DFT results

crystal	symmetry	case	experiment	method	remark	result
InAl5P4Sb2	P3m1	Te substituting for Sb (next to 1 Al and 3 In), 1 in 6	-	HSE06 hybrid DFT	doubtful: it includes the strain energy of another functional's geometry	substitution energy 0.07 eV
In2CdS2Se2	#5	neutral missing indium atom (v_In) (site 1 of 2), 35-atom host supercell	undoped In2CdS2Se2 (phase not stated): band gap = 1.95 eV (298 K)	r2SCAN meta-GGA	-	calculated widest gap near the Fermi level 0.442 eV; calculated gap between filled and empty levels 0.000 eV
Ag5La4Ca(110) slab	#123	5.2 Å thick layer	-	r2SCAN meta-GGA	-	surface energy 0.78 J/m2
Sn3NiSr	#107	zirconium substitutional on strontium (Zr_Sr), 1 in every 5 substituted	-	PET-OMAD-S (machine-learned potential)	-	substitution energy 2.19 eV
GaCu2La2(101) slab	#127	3.5 Å thick layer	-	WC	-	calculated band gap 0.00 eV
Sc5SeS5(010) slab	#2	16.4 Å thick layer	-	r²SCAN+SOC	doubtful: it includes the strain energy of another functional's geometry	surface energy 1.53 J/m2
Sn2Sc6S	#164	-	-	SOGGA	-	density of states within about 0.4 eV of the Fermi level 1.039 states/eV per atom
PtIr3(110) slab	#123	3.8 Å thick layer	-	HSE06 hybrid DFT	-	calculated band gap 0.00 eV
Au2In2SnBi	R3m	(11-20) surface, 6.9 Å film	-	r2SCAN meta-GGA	doubtful	density of states within about 0.2 eV of the Fermi level 0.478 states/eV per atom
Rh4ZrLa2Sb3	#115	-	-	DFT-LDA	-	density of states within about 0.4 eV of the Fermi level 0.752 states/eV per atom
MnAt2	#12	neutral interstitial copper atom (Cu_i), 36-atom host supercell	-	DD-r²SCANH	-	calculated widest gap near the Fermi level 1.944 eV; net spin moment of the cell 1 μB; largest spin moment on one atom 4.572 μB
In3Pd7(010) slab	#12	8.2 Å thick layer	-	HSE06 hybrid DFT	-	work function 4.42 eV
TaPt3S4Se4	P3m1	I substituting for S (site 4 of 4), 1 in 12	-	r2SCAN meta-GGA	doubtful: it includes the strain energy of another functional's geometry	substitution energy 0.60 eV
NiFeMn2	#119	-	-	SevenNet-l3i5 (machine-learned potential)	doubtful: it relaxed to a cell whose proportions differ from the given one's by over 8%	shear modulus (Hill average) 61.56 GPa; Young's modulus (Hill average) 165.6 GPa; elastic constant C11 221.7 GPa; elastic constant C12 129.4 GPa; elastic constant C13 177.7 GPa; elastic constant C33 218.4 GPa
In2Ba3O6	#139	-	band gap = 2.8 eV (tetragonal, powder)	PBE0	-	calculated widest gap near the Fermi level 2.853 eV; calculated gap between filled and empty levels 2.853 eV
ZnHgBeS3	#44	-	-	HSE06 hybrid DFT	-	calculated smallest direct gap 2.340 eV